Calculated properties

| crystal | symmetry | system | functional | result | lab value |
|---|---|---|---|---|---|
| Co3Pt4Ni | I4/mmm | neutral Co vacancy (next to 4 Ni and 8 Pt), 32-atom cell | SOGGA | electronic density of states near the Fermi level (within about 0.4 eV) 1.242 states/eV per atom; spin polarization ratio near the Fermi energy -49.74 %; net μ_spin per cell 30.61 Bohr magnetons; maximum spin magnetic moment on a single atom 1.985 Bohr magnetons | - |
| monoclinic Ca2HfZrSb4 | P2/m | neutral Sb-on-Hf antisite defect (Sb_Hf), calculated in a cell of 32 atoms | BLYP | electronic density of states near the Fermi level (within about 0.4 eV) 0.250 states/eV per atom | - |
| rhombohedral ordered Zr0.25Ti0.75Te2 | R-3m | - | rVV10 | average volume per atom 30 Å3/atom | - |
| tetragonal W3B2 | P4/mbm | (101)-oriented surface, film thickness 9.7 Å | HSE06 hybrid DFT | electronic density of states near the Fermi level (within about 0.2 eV) 0.422 states/eV per atom | - |
| tetragonal Pd12AuIn3 | P4/mmm | neutral vacancy on the Pd sublattice (V_Pd) (site 3 of 5), calculated in a cell of 32 atoms | r2SCAN+SOC | electronic density of states near the Fermi level (within about 0.4 eV) 0.738 states/eV per atom | - |
| rhombohedral MnRuFeAl | R3m | neutral Ru-on-Mn antisite defect (Ru_Mn), 32-atom supercell, referenced to the pure elements | DFT (PBEsol) | E_form 1.2 eV | - |
| trigonal TaSn2 | P3_112 | Al-on-Sn substitution (Al_Sn), site fraction 1/18 | DFT (PBEsol) | electronic density of states near the Fermi level (within about 0.4 eV) 0.421 states/eV per atom | - |
| monoclinic RbNaZnS2 | C2/c | - | B3PW91 | theoretical band gap Eg 3.8 eV | - |
| tetragonal Rh5Pt2 | I4/mmm | (100)-oriented surface, film thickness 4.0 Å | r2SCAN+SOC | electronic density of states near the Fermi level (within about 0.2 eV) 1.894 states/eV per atom | - |
| Pd2Si | P31m | Ge substituting for Pd (4-fold site), 1 in 18 | r2SCAN meta-GGA | energy of substitution 3.2 eV | - |
| Ta5Fe | P4/mmm | (110) surface, 4.5 Å film | DFT (PBEsol) | maximum spin magnetic moment on a single atom 0.000 Bohr magnetons | - |
| TeO3 | R-3c | Lu substituting for Te, 25% Lu | TPSS | theoretical largest energy gap near the Fermi level 1.048 eV; theoretical energy separation between the highest filled and lowest empty states 0.000 eV | undoped TeO3 (VF3-type rhombohedral (phase I, beta-TeO3), R-3c): band gap = 3.25 eV (powder) |